Computed values

| compound | space group | case | functional | remark | result | experimental value |
|---|---|---|---|---|---|---|
| IrCo<sub>3</sub>Te<sub>8</sub> | C2/m | free-standing 2D crystal, 1 monolayer | r²SCAN | doubtful | WF 5.11 eV | - |
| ordered GaAs<sub>0.8</sub>Sb<sub>0.2</sub> | Cm | Al incorporated on the Ga sublattice (Al<sub>Ga</sub>) (site 2 of 5), 1 of 15 replaced | vdW-DF | - | calculated electronic gap between occupied and empty levels 0.000 eV | - |
| (110)-oriented Ta<sub>3</sub>W<sub>2</sub>Ru surface | P4/mmm | 9.0 Å thick layer | r2SCAN+SOC | - | WF 4.72 eV | - |
| (001)-oriented PdNi<sub>4</sub> surface | C2/m | 10.6 Å thick layer | PBEsol | - | density of states within about 0.2 eV of the Fermi energy 1.731 states/eV per atom; near-E<sub>F</sub> spin polarization -80.37 %; maximum site-projected spin moment 0.779 Bohr magnetons | - |
| (010)-oriented Al<sub>6</sub>PAs<sub>5</sub> surface | Cm | 6.0 Å thick layer | LDA | - | CBM depth below vacuum 5.32 eV | - |
| CaMnRuSi<sub>2</sub> | I-4m2 | Ge incorporated on the Si sublattice (Ge<sub>Si</sub>), 1 of 10 replaced | r²SCAN | - | ΔE<sub>sub</sub> 0.24 eV | - |
| (101)-oriented Ba<sub>5</sub>O<sub>4</sub> surface | I4/m | 9.3 Å thick layer | r²SCAN | - | avg. NN distance r<sub>NN</sub> 2.525 Å; vertical distance between the film's topmost and bottommost nuclei 8.376 Å; minimum interatomic distance 2.494 Å | - |
| Sn<sub>4</sub>Ge<sub>2</sub>STe<sub>5</sub> | P3m1 | - | r²SCAN | - | unit-cell parameter a 4.315 Å; c lattice constant 22.44 Å | - |
| Li<sub>5</sub>CuO<sub>4</sub> | - | (100) slab, ~10 Å thick, indexed on the ordered crystal's axes, outermost Li replaced by Na | PBEsol | - | calculated bandgap energy 0.95 eV | - |
| BaMgAsH | P4/nmm | - | PET-OMat-S (machine-learned potential) | - | V/N 23.6 Å^3/atom | - |
| BiIn2GaS6 | P21/m | (010) surface, 5.7 Å film | r²SCAN | - | avg. NN distance r<sub>NN</sub> 2.372 Å; vertical distance between the film's topmost and bottommost nuclei 5.916 Å; minimum interatomic distance 2.144 Å | - |
| MnCr2SnO6 | R3 | - | r²SCAN | - | maximum site-projected spin moment 4.269 Bohr magnetons | - |
| Fe<sub>3</sub>Pt<sub>2</sub>Pd | - | (101) slab, ~10 Å thick ({301} of the parent tetragonal lattice), outermost Pt replaced by Ag | r²SCAN | - | WF 4.28 eV | - |
| Pb3SSeTe | C2/m | (100) surface, 13.0 Å film | HISS | - | calculated direct band gap 1.347 eV | - |
| (100)-oriented ordered Sr<sub>0.8</sub>Ca<sub>0.2</sub>S surface | I4/mmm | 8.4 Å thick layer | HSE06 | - | avg. NN distance r<sub>NN</sub> 2.849 Å; vertical distance between the film's topmost and bottommost nuclei 6.392 Å; minimum interatomic distance 2.766 Å | - |
| cubic BaOsO<sub>3</sub> | - | Sb incorporated on the Os sublattice (Sb<sub>Os</sub>), 1 of 7 replaced | PBEsol | - | density of states within about 0.4 eV of the Fermi energy 0.587 states/eV per atom; net spin magnetization integrated over the cell 0.000 Bohr magnetons; maximum site-projected spin moment 0.000 Bohr magnetons | - |
| CuAgB<sub>2</sub>Se<sub>4</sub> | I-4 | - | MACE-MPA-0 (machine-learned potential) | - | bulk modulus B<sub>0</sub> 81 GPa | - |
| CdIn2SiAs4 | I-42m | - | r²SCAN | - | V/N 26.2 Å^3/atom | - |
| CrFeIr<sub>2</sub> | Pmm2 | W incorporated on the Cr sublattice (W<sub>Cr</sub>), 1 of 8 replaced | r2SCAN+rVV10 | doubtful: it includes the strain energy of another functional's geometry | ΔE<sub>sub</sub> -1.55 eV | - |
| HfGe | Cmcm | - | LDA | - | calculated bandgap energy 0.00 eV | HfGe (Pnma): band gap = 0 eV (metallic, no gap) |
| BaHg<sub>2</sub> | Imma | neutral Hg vacancy (V<sub>Hg</sub>), cell size N<sub>atoms</sub> = 24 | r²SCAN | - | density of states within about 0.4 eV of the Fermi energy 0.746 states/eV per atom | - |
| In3Al2PSb4 | Cm | (010) surface, 4.4 Å film | LDA | - | IP 5.12 eV | - |
| SrYAu2Zn2 | P-3m1 | - | vdW-DF2 | - | density of states within about 0.2 eV of the Fermi energy 0.661 states/eV per atom | - |
| LaPdNiSb<sub>2</sub> | P4/nmm | neutral Sb on the Pd site (Sb<sub>Pd</sub>), 30 atoms per supercell, pure elements as reference | PBEsol | - | E<sub>f</sub> 2.36 eV | - |
| HgZn5S3Te3 | P3m1 | - | LC-ωPBE | - | calculated largest energy gap near the Fermi level 4.931 eV; calculated electronic gap between occupied and empty levels 4.931 eV | - |
| CrTiWN<sub>3</sub> | P3m1 | Ni incorporated on the Cr sublattice (Ni<sub>Cr</sub>), 1 of 4 replaced | PET-OMat-S (machine-learned potential) | - | ΔE<sub>sub</sub> 1.73 eV | - |
| TlAsTe<sub>2</sub> | R3m | neutral Te on the Tl site (Te<sub>Tl</sub>), 28 atoms per supercell, pure elements as reference | rev-vdW-DF2 | doubtful: it includes the strain energy of another functional's geometry | E<sub>f</sub> 1.13 eV | - |
| RuCu<sub>5</sub> | Pm | - | HSE06 | - | calculated bandgap energy 0.00 eV | - |
| Na<sub>3</sub>Tl<sub>2</sub>Br<sub>5</sub> | C2/m | neutral Na vacancy (V<sub>Na</sub>) (5-fold site), cell size N<sub>atoms</sub> = 30 | BEEF-vdW | - | calculated largest energy gap near the Fermi level 3.651 eV; calculated electronic gap between occupied and empty levels 0.000 eV | - |
| (100)-oriented Ca<sub>2</sub>MgRh<sub>2</sub> surface | P4/mbm | 13.9 Å thick layer | HSE06 | - | density of states within about 0.2 eV of the Fermi energy 0.208 states/eV per atom | - |
| ordered Ga<sub>0.5</sub>Al<sub>0.5</sub>As<sub>0.5</sub>Sb<sub>0.5</sub> | R3m | Pb incorporated on the Ga sublattice (Pb<sub>Ga</sub>) (next to 4 As), 1 of 8 replaced | HSE06 | - | calculated electronic gap between occupied and empty levels 0.000 eV | - |
| PbCdSnTe3 | Imm2 | (010) surface, 12.6 Å film | LDA | - | density of states within about 0.2 eV of the Fermi energy 0.072 states/eV per atom | - |